First-principles data

Q: What does r²SCAN give for the (121) surface of Mg2Zn in Ibam?
A: The electron work function is 3.78 eV.

Task: estimate the r²SCAN result for the (0001) facet of Hf3Ta2Si3B in #193.
Answer: electron work function 3.76 eV

Q: What does r2SCAN+rVV10 give for Cs3Sn2Cl7 in #139?
A: The degree of elongation of the equilibrium particle shape is 1.22, the Wulff shape flatness is 1, the fractional area of the dominant set of symmetry-equivalent faces on the Wulff polyhedron is 41 %, the area-weighted mean surface energy from the Wulff construction is 0.14 J/m^2, the formation energy at a particle size of 5 nm is -1.753 eV/atom and the area fraction of {001} facets in the Wulff shape is 28 %.

Q: What does r2SCANh give for LiTaO2 in #8?
A: The total magnetic moment per atom is 0.00 μ_B/atom.

Task: estimate the r²SCAN result for CaPbSiO5 in #15.
Answer: volume 13.0 A^3/atom

Task: estimate the r²SCAN result for Hf2Ge2AsTe in #99.
Answer: elastic shear modulus 67 GPa and Young's modulus 166 GPa

Q: What does r²SCAN give for the (010) facet of TaCoNi2 in #59?
A: The electron work function is 4.87 eV.

Q: What does PBEsol give for Ca2NiSi3 in #70?
A: The volume is 19.4 A^3/atom.

Task: estimate the HSEsol result for Mg11Hg4SiTe16 in I-42m.
Answer: total magnetic moment per atom 0.00 μ_B/atom

Q: What does r²SCAN give for bismuth chromite in #161?
A: The ΔEf is -1.84 eV/atom.

Task: estimate the HSE06 result for WMoTe4 in #51.
Answer: computed direct band gap 1.15 eV and computed band gap in the presence of spin-orbit coupling 0.97 eV

Q: What does HSE06 give for beta-silver orthovanadate?
A: The computed bandgap is 1.99 eV.

Q: What does HSE06 give for double perovskite Sr2SmSbO6 (remark: 4f levels left out)?
A: The computed direct band gap is 5.75 eV and the computed band gap in the presence of spin-orbit coupling is 5.62 eV.

Task: estimate the r²SCAN result for BaZr4Tc2RuSn in P4/nmm.
Answer: volume 22.8 A^3/atom

Q: What does r2SCAN+rVV10 give for AgPa3O8 in #164?
A: The density is 9.55 g/cc and the E_coh is 7.24 eV/atom.

Task: estimate the HSE06 result for Rh2PdIn2S2 in #12.
Answer: volume 18.1 A^3/atom

Task: estimate the r2SCAN+U result for copper(I) perrhenate in #63.
Answer: bulk modulus B0 29 GPa
In the lab, CuReO4 (I41cd) shows a bulk modulus of 26 GPa (295 K, synchrotron X-ray diffraction in a diamond anvil cell with helium).

Task: estimate the r2SCAN+D4 result for Ge2TeS in #26.
Answer: density 5.03 g/cc and decomposition energy (negative if stable) 73 meV atom⁻¹

Task: estimate the r2SCAN+U+rVV10 result for nickel molybdate in #148.
Answer: volume 13.2 A^3/atom

Task: estimate the LDA result for the (312) facet of Sr3CuZn2Si3 in #63.
Answer: electron work function 3.59 eV

Q: What does PBEsol give for PdGaSn in F-43m?
A: The elastic shear modulus is 25 GPa and the Young's modulus is 68 GPa.

Task: estimate the HSE06 result for RhAsSe in #146.
Answer: computed bandgap 1.09 eV

Q: What does r²SCAN give for the (103) surface of Zr5Ni6Sn5 in I-4m2 (no spin)?
A: The E_surf is 1.92 J/m^2.

Task: estimate the r²SCAN result for Sr3IrO6 in P21/c.
Answer: elastic shear modulus 48 GPa and Young's modulus 126 GPa